DFT results

B3LYP predicts that Na2Ti6O13 (C2/m) (geometry optimized with r2SCAN) has a theoretical min. direct gap of 4.91 eV. When Na2Ti6O13 (C2/m) is measured, the band gap is 3.5 eV (powder).
HSE06 with spin-orbit coupling gives BaSn2S5 (Pccn) (on the r2SCAN+rVV10 structure) a theoretical min. direct gap of 2.56 eV.
r²SCAN+D3 predicts that SrFe12O19 (P63/mmc) (remark: D3 may have made this false) has a theoretical min. direct gap of 1.19 eV. Measurements on it find a smallest direct gap of 1.7 eV.
vdW-DF3-opt2 predicts that rock-salt YN (Fm-3m) has a theoretical min. direct gap of 0.54 eV. Measurements on it find a smallest direct gap of 1.45 eV (powder, optical absorption edge).
r²SCAN+D4 predicts that cubic BaSnO3 has a theoretical min. direct gap of 2.12 eV. Experimentally, it has a smallest direct gap of 3.5 eV (single crystal, onset of direct absorption, approximate, ellipsometry).
HSE06 gives Cs2AgF4 (Cmce) a theoretical min. direct gap of 3.34 eV.
rVV10 gives 1T-SnSe2 a theoretical min. direct gap of 0.30 eV. As measured, SnSe2 (P-3m1) has a smallest direct gap of 1.97 eV (CdI2 type, single crystal, 77 K, allowed direct transitions, optical absorption edge).
vdW-DF3-opt2 gives Rb2In2(Te4O10)(TeO3)2 (P-1) a theoretical min. direct gap of 2.96 eV.
HSEsol gives α-Sr3(PO4)2 (R-3m) a theoretical min. direct gap of 7.66 eV.
HSEsol predicts that monoclinic CuO (C2/c) has a theoretical min. direct gap of 2.72 eV.
HSEsol gives K4Nb2S11 (Pca21) a theoretical min. direct gap of 2.25 eV.
G₀W₀@r²SCAN gives B1 PbS (using the r2SCAN-rVV10 relaxed structure) a theoretical min. direct gap of 1.00 eV. In experiments on it, the smallest direct gap is 0.41 eV (rocksalt, 300 K).
BLYP predicts that K2FeGe3Se8 (P21) (remark: it relaxed far from the starting structure) has a theoretical min. direct gap of 0.24 eV. In the lab, it shows a band gap of 1.95 eV (monoclinic).
PBE0 predicts that monazite-type SrCrO4 has a theoretical min. direct gap of 5.23 eV.
AM05 predicts that omeiite (OsAs2) has a theoretical min. direct gap of 0.92 eV.
r²SCAN0 predicts that Ba2V4Te3O18 (C2/c) (on the r2SCAN structure) has a theoretical min. direct gap of 5.21 eV.
BEEF-vdW gives CoP2 (P21/c) a theoretical min. direct gap of 0.44 eV. In the lab, CoP2 (P21/c) shows a band gap of 0.34 eV (powder, temperature dependence of resistivity).
LC-ωPBE predicts that cubic Rb2TeI6 (using the r2SCAN-rVV10 relaxed structure) has a theoretical min. direct gap of 5.82 eV.
CAM-B3LYP gives Tl3PS4 (Pnma) (using the r2SCAN-rVV10 relaxed structure) a theoretical min. direct gap of 5.24 eV. Experiment gives it a band gap of 2.2 eV (from P K emission and absorption edges, error 0.3 eV, X-ray emission and absorption).
HSEsol predicts that CsCdAuS2 (Cmme) has a theoretical min. direct gap of 3.29 eV.
PBE+D3 predicts that CsSbS2 (P21/c) has a theoretical min. direct gap of 1.96 eV.
rVV10 gives YAH (YAlO3) a theoretical min. direct gap of 3.73 eV.
r2SCAN predicts that Na2In2GeS6 (Cc) has a theoretical min. direct gap of 2.79 eV. Experimentally, Na2In2GeS6 (Cc) has a band gap of 3.17 eV (powder, 298 K, UV-vis diffuse reflectance).
PBE0 gives zinc-blende HgTe a theoretical min. direct gap of 0.41 eV. In the lab, it shows a band gap of 0.0 eV (300 K).